Computed values

Compound  Space group  System  observed  Functional  Remark  Result
Hf4TiSe10  C2/m  -  -  PET-MAD-S 1.6+D3(BJ) (machine-learned potential)  -  volume 24.5 Å³/atom
TaSiAs  No. 129  substitutional Ge on the Si site, 1 of 8 replaced  -  DFT (PBEsol)  -  lattice constant a 3.490 Å; lattice constant c 7.854 Å; mean distance from the doped site to its 8 nearest neighbours 2.583 Å; change in volume per atom 0.585 %
CoIn  No. 221  -  -  vdW-DF-cx  -  magnetic moment 0.09 μB/atom
Cd2HgS2Se  No. 156  (11-20)-oriented surface, t_film = 6.3 Å  -  GLLB-SC  -  calculated smallest direct gap 2.539 eV
Ga4SeS3  Cm  -  -  r2SCAN+D3(BJ)  doubtful  electron effective mass 0.24 m_e
B2 ScRu  Pm-3m  (110) surface, 18.2 Å film  -  DFT-LDA  doubtful: it includes the strain energy of another functional's geometry  surface energy 2.21 J/m2
Ge2SiN4  No. 160  substitutional C on the N site (site 4 of 4), with 12.5% carbon  -  MS2  doubtful  calculated widest gap near the Fermi level 1.081 eV
Au  -  (111) thin film, thickness ≈ 12 Å  -  DFT (PBEsol)  -  lattice constant a 2.886 Å; mean distance to the nearest neighbour 2.884 Å
wurtzite CdSe  P63mc  -  volume 28.05 Å³/atom (diffraction)  Stillinger-Weber (force field)  -  volume 27.7 Å³/atom
SnSiO4  No. 113  (100)-oriented surface, t_film = 4.5 Å  -  DFT (PBEsol)  -  electron affinity 5.38 eV
RhFeSc  No. 74  -  -  DFT-LDA  -  calculated band gap 0.00 eV
L10 AuAg  No. 123  -  -  WC  -  calculated band gap 0.00 eV
chalcopyrite GaCuS2  -  (110)-oriented surface, t_film = 3.8 Å  -  revPBE  -  electron affinity 3.48 eV
Bi3Th5  No. 193  -  -  DFT (PBEsol)  -  density of states within about 0.4 eV of the Fermi level 1.216 states/eV per atom
willemite-II Si3N4  -  substitutional Se on the N site, 1 of 16 replaced  -  DFT (PBE)  -  lattice constant a 6.638 Å; mean distance from the doped site to its 3 nearest neighbours 2.258 Å; change in volume per atom 6.112 %
NbTaY2O8  No. 5  neutral vacant Y site (site 1 of 2), 24-atom supercell  -  DFT (PBE)  doubtful: the moment doesn't fit the electron count, so bands are partly filled on this k-mesh  net spin moment of the cell 1.681 μB; largest spin moment on one atom 0.189 μB